Calculated properties

HSE06 predicts that substitutional In on the Al site (In_Al) in K₂H₂AlOF₅ in Cmcm (1-in-4 replacement) has a theoretical largest energy gap near the Fermi level of 7.293 eV and a theoretical E_gap (HOMO-LUMO) of 7.293 eV.
HSE06 gives substitutional Ge on the Sn site (Ge_Sn) in Cs₂ZnSnTe₄ in I4̄2m (1-in-4 replacement) a theoretical largest energy gap near the Fermi level of 1.610 eV and a theoretical E_gap (HOMO-LUMO) of 1.610 eV.
r²SCAN+rVV10 predicts that substitutional Ga on the Ge site (Ga_Ge) in BaB₂GeO₆ in R3̄ (1-in-7 replacement) has a theoretical largest energy gap near the Fermi level of 4.730 eV and a theoretical E_gap (HOMO-LUMO) of 0.000 eV.
DD-RSH-CAM gives Mg₂AgAlS₄ in I4̄2m a theoretical largest energy gap near the Fermi level of 4.366 eV and a theoretical E_gap (HOMO-LUMO) of 4.366 eV.
rVV10 gives substitutional Pb on the Sn site (Pb_Sn) in SnGe₃SeTe₃ in Pm (1-in-4 replacement) a theoretical largest energy gap near the Fermi level of 0.394 eV and a theoretical E_gap (HOMO-LUMO) of 0.394 eV.
HSE06 gives In4Ga3BP8 in P2 a theoretical largest energy gap near the Fermi level of 1.593 eV and a theoretical E_gap (HOMO-LUMO) of 1.593 eV.
WC predicts that Al₄P₃As in P3m1 has a theoretical largest energy gap near the Fermi level of 1.581 eV and a theoretical E_gap (HOMO-LUMO) of 1.581 eV.
HSE06@PBE gives a neutral S vacancy (next to 4 Zn) in MgZn2S3 in I-4m2 (30-atom cell) a theoretical largest energy gap near the Fermi level of 3.058 eV and a theoretical E_gap (HOMO-LUMO) of 3.058 eV.
HSE06 predicts that V substituting for Bi in Bi4Si3O12 in I-43d (1 in 8) (remark: doubtful) has a theoretical largest energy gap near the Fermi level of 3.256 eV. Experiment gives undoped Bi4Si3O12 (I-43d) an optical gap of 4.35 eV (single crystal, transmission cut-off wavelength).
DD-PBE0 predicts that substitutional N on the S site (N_S) in Ba₃SSe₂ in P3̄m1 (1-in-4 replacement) has a theoretical largest energy gap near the Fermi level of 2.280 eV, a theoretical E_gap (HOMO-LUMO) of 2.280 eV, a total magnetization of the cell of 1 μ_B and a largest single-site spin moment (m_max) of 0.571 μ_B.
r²SCAN+rVV10 predicts that substitutional Cu on the In site (Cu_In) in cubic spinel CdIn₂O₄ (1-in-8 replacement) has a theoretical largest energy gap near the Fermi level of 0.955 eV and a theoretical E_gap (HOMO-LUMO) of 0.955 eV.
HSE06 predicts that substitutional P on the Cu site (P_Cu) in stannite-type Cu₂ZnGeS₄ (1-in-10 replacement) has a theoretical largest energy gap near the Fermi level of 1.422 eV and a theoretical E_gap (HOMO-LUMO) of 1.422 eV. In the lab, undoped Cu2ZnGeS4 (stannite, I-42m) shows a band gap of 2.25 eV (300 K, direct).
HSE06 gives In substituting for Zn (site 4 of 6) in AgZn3GaS5 in P1 (1 in 12) a theoretical largest energy gap near the Fermi level of 1.764 eV, a theoretical E_gap (HOMO-LUMO) of 0.388 eV, a total magnetization of the cell of 1 μ_B and a largest single-site spin moment (m_max) of 0.238 μ_B.
r²SCAN+D4 gives neutral Hg on the S site (Hg_S) (next to 4 Zn) in HgZn₄S₅ in I4̄ (30 atoms per supercell) a theoretical largest energy gap near the Fermi level of 2.130 eV and a theoretical E_gap (HOMO-LUMO) of 0.165 eV.
LDA predicts that a neutral As vacancy defect (v_As) (site 4 of 4) in Ga₂Al₂PAs₃ in Cm (32 atoms per supercell) (remark: doubtful) has a theoretical largest energy gap near the Fermi level of 0.522 eV.
MS-B86bl predicts that RbAlS2 in C2 has a theoretical largest energy gap near the Fermi level of 4.216 eV and a theoretical E_gap (HOMO-LUMO) of 4.216 eV.
PBEsol gives substitutional In on the Hg site (In_Hg) (site 2 of 2) in MgHgZnS₃ in P3m1 (1-in-8 replacement) (remark: doubtful: the moment doesn't fit the electron count, so bands are partly filled on this k-mesh) a theoretical largest energy gap near the Fermi level of 0.631 eV and a theoretical E_gap (HOMO-LUMO) of 0.000 eV.
WC predicts that a neutral Hf interstitial (Hfᵢ) in Zr₃HfO₈ in Pmm2 (24 atoms per supercell) has a theoretical largest energy gap near the Fermi level of 1.475 eV and a theoretical E_gap (HOMO-LUMO) of 0.503 eV.
HSE06 predicts that MgNbRuAl in F4̄3m has a theoretical largest energy gap near the Fermi level of 0.848 eV and a theoretical E_gap (HOMO-LUMO) of 0.848 eV.
HSE06 predicts that S substituting for Cl (2-fold site) in K2PuCl6 in C2/m (1 in 24) (remark: doubtful) has a theoretical largest energy gap near the Fermi level of 2.219 eV.
optB88-vdW predicts that a neutral Al vacancy defect (v_Al) (site 3 of 4) in InGa₂Al₄N₇ in R3m (42 atoms per supercell) (remark: doubtful: the moment doesn't fit the electron count, so bands are partly filled on this k-mesh) has a theoretical largest energy gap near the Fermi level of 1.209 eV and a theoretical E_gap (HOMO-LUMO) of 0.000 eV.
HSE06 predicts that Ni₂SiO₄ spinel has a theoretical largest energy gap near the Fermi level of 4.620 eV, a theoretical E_gap (HOMO-LUMO) of 4.620 eV and a largest single-site spin moment (m_max) of 1.713 μ_B. Experimentally, Ni2SiO4 (Pnma) has an ordered moment of 2.03 μB (for Ni, 2 K, neutron powder diffraction).
HISS predicts that Rb₂PdF₂Cl₂ in Cmmm (remark: doubtful) has a theoretical largest energy gap near the Fermi level of 4.253 eV.
DSH predicts that a neutral O interstitial defect (Oᵢ) in ZrSnS₄ in C2/m (36 atoms per supercell) has a theoretical largest energy gap near the Fermi level of 2.094 eV and a theoretical E_gap (HOMO-LUMO) of 2.094 eV.